First-principles data

Q: What does DFT (LDA) give for a free-standing 2D crystal of indium monotelluride (+1% biaxial strain in its plane)?
A: The hole effective mass mh* harmonically averaged over directions is 3.192 m0, the strain energy per atom is 1.513 meV atom⁻¹ and the average in-plane stress (tensile positive) is 0.606 N/m.

Q: What does PET-MAD-S 1.6 (machine-learned potential) give for hexagonal-diamond germanium?
A: The volume is 23.0 Å³/atom.
Measurements on Ge (Fd-3m) find a volume of 22.63 Å³/atom (298 K, diffraction).

Q: What does DFT-PBEsol give for TiMoN (titanium molybdenum nitride) [No. 119] (+1% uniaxial strain along [001])?
A: The density of states within about 0.2 eV of the Fermi energy is 0.579 states/eV per atom, the strain energy per atom is 0.762 meV atom⁻¹ and the uniaxial stress (tension positive) is 1.976 GPa.

Task: estimate the PET-OMat-S (machine-learned potential) result for intermetallic Na2MgSn [No. 194] (-3% biaxial strain in the (0001) plane).
Answer: volume 26.7 Å³/atom
Experiment gives unstrained Na2MgSn (P63/mmc) a volume of 27.85 Å³/atom (293 K, diffraction).

Q: What does MACE-MPA-0 (machine-learned potential) give for zincblende scandium nitride [No. 216]?
A: The bulk modulus K is 142 GPa.
Measurements on ScN (Fm-3m) find a bulk modulus of 221 GPa (powder, synchrotron XRD in a diamond anvil cell to 53.9 GPa).

Task: estimate the DFT-r2SCAN result for PdNi3Si4 (palladium nickel silicide) [No. 6] (+1.2% uniaxial strain along [001]).
Answer: longest Ni bond length in the first coordination shell 2.792 Å and mean lateral strain ε_lat -0.402 %

Task: estimate the DFT-PBE result for Cu2ScGaO4 (copper scandium gallium oxide) [No. 164] (remark: without LO-TO splitting).
Answer: top zone-centre optical mode 713 cm^-1

Q: What does PET-OMat-S (machine-learned potential) give for LiVTe2 [R-3m]?
A: The Hill shear modulus is 13.47 GPa, the polycrystalline Young's modulus (Hill) is 35.58 GPa, the elastic stiffness constant C11 is 56.39 GPa, the elastic stiffness constant C12 is 23.58 GPa, the elastic stiffness constant C13 is 23.88 GPa and the elastic stiffness constant C33 is 43.81 GPa.

Task: estimate the DFT-PBE result for tin carbide [No. 156].
Answer: volume 16.4 Å³/atom

Task: estimate the DFT-PBEsol result for GaAlAs2 (gallium aluminum arsenide) [No. 156] (-2% biaxial strain in the (0001) plane).
Answer: volume 22.3 Å³/atom

Q: What does DFT-PBEsol give for NbWO4 (niobium tungsten oxide) [No. 65] (-2.4% uniaxial strain along [100])?
A: The volume is 11.1 Å³/atom.

Q: What does AM05 give for intermetallic SrAlSn [No. 187] (on the lattice of SrAlGe)?
A: The density of states within about 0.2 eV of the Fermi energy is 0.386 states/eV per atom and the Fermi velocity averaged over the Fermi surface is 6.222 10⁵ m/s.

Q: What does DFT-PBE give for HZO [No. 88] (remark: doubtful)?
A: The hole effective mass mh* harmonically averaged over directions is 1.298 m0.

Q: What does Stillinger-Weber (force field) give for CdHgSTe [Pmm2]?
A: The Hill shear modulus is 20.83 GPa, the polycrystalline Young's modulus (Hill) is 54.70 GPa, the Poisson's ratio (Voigt–Reuss–Hill average) is 0.313, the polycrystalline longitudinal elastic wave velocity vl is 3.366 km s⁻¹, the isotropic aggregate VS is 1.755 km s⁻¹ and the Debye temperature derived from elastic moduli is 190.2 K.

Task: estimate the LAK result for magnesium titanate [No. 148] (on the lattice of MnTiO3) (remark: doubtful).
Answer: me* 3.85 m0

Q: What does DFT-PBE give for intermetallic Ti3Ni2Ga6 [No. 59]?
A: The maximum spin magnetic moment on a single atom is 0.000 Bohr magnetons.